First-principles data

* CoZr$_2$Ge in #11, biaxial ε$_∥$ = +0.5%, (010) plane: PBEsol density of states within about 0.2 eV of the Fermi level 0.941 states/eV per atom, energy relative to the unstrained cell 0.435 meV/atom, mean in-plane stress, positive in tension 0.834 GPa
* gamma''-NbNi3 in I4/mmm: WC density of states within about 0.2 eV of the Fermi level 0.414 states/eV per atom, mean Fermi velocity 4.055 10⁵ m/s
* Co$_2$Cu$_3$Mo in #187, lattice parameters set to MoRu$_3$Co$_2$ values: mBEEF density of states within about 0.2 eV of the Fermi level 0.662 states/eV per atom, spin polarisation near the Fermi level -33.04 %, largest spin moment on one atom 1.956 μB
* Al$_2$NiIr$_2$MnZr$_2$ in #115: r²SCAN density of states within about 0.2 eV of the Fermi level 0.472 states/eV per atom, shear modulus (Hill average) 78.62 GPa, Young's modulus (Hill average) 208.1 GPa, elastic constant C11 314.5 GPa, elastic constant C12 119.8 GPa, elastic constant C13 156.9 GPa
* UCu2P2 in P-3m1, +1.5% biaxial strain in the (10-10) plane: PBEsol (remark: doubtful) density of states within about 0.2 eV of the Fermi level 0.868 states/eV per atom, largest spin moment on one atom 1.733 μB, energy relative to the unstrained cell 5.472 meV/atom; vs expt.: unstrained UCu2P2 (P-3m1): ordered moment 2 μB (for U)
* PbHgSe in #156, lattice parameters set to HgSnSe values: OFR2 density of states within about 0.2 eV of the Fermi level 0.159 states/eV per atom, mean Fermi velocity 6.739 10⁵ m/s
* In$_2$Au$_5$Ag in #25, lattice parameters set to CoAu$_5$In$_2$ values: PBEsol density of states within about 0.2 eV of the Fermi level 0.301 states/eV per atom
* GaB$_3$NP$_3$ in #6: revTPSS density of states within about 0.2 eV of the Fermi level 0.082 states/eV per atom
* UFeS3 in Cmcm, +2.4% uniaxial strain along [001]: OFR2 density of states within about 0.2 eV of the Fermi level 0.661 states/eV per atom, spin polarisation near the Fermi level 98.13 %, largest spin moment on one atom 1.917 μB
* ZnRu$_4$Hf$_3$ in #166, biaxial ε$_∥$ = +1%, (0001) plane: HSE06 density of states within about 0.2 eV of the Fermi level 0.355 states/eV per atom, energy relative to the unstrained cell 3.427 meV/atom, mean in-plane stress, positive in tension 3.570 GPa
* VZrSb in #139: WC density of states within about 0.2 eV of the Fermi level 0.641 states/eV per atom
* Ag3Al5 in Pmmm: optB88-vdW density of states within about 0.2 eV of the Fermi level 0.352 states/eV per atom
* Pt$_3$Ir$_3$Rh$_2$ in #21: r²SCAN density of states within about 0.2 eV of the Fermi level 1.207 states/eV per atom
* TaSSe, free-standing 2D crystal: LDA density of states within about 0.2 eV of the Fermi level 0.807 states/eV per atom
* Pt$_3$Cu$_3$Rh$_2$ in #21, lattice parameters set to Rh$_2$Ir$_3$Pt$_3$ values: HISS density of states within about 0.2 eV of the Fermi level 0.594 states/eV per atom
* Tl$_3$Ru$_2$Ti$_3$ in #189: PBEsol density of states within about 0.2 eV of the Fermi level 0.763 states/eV per atom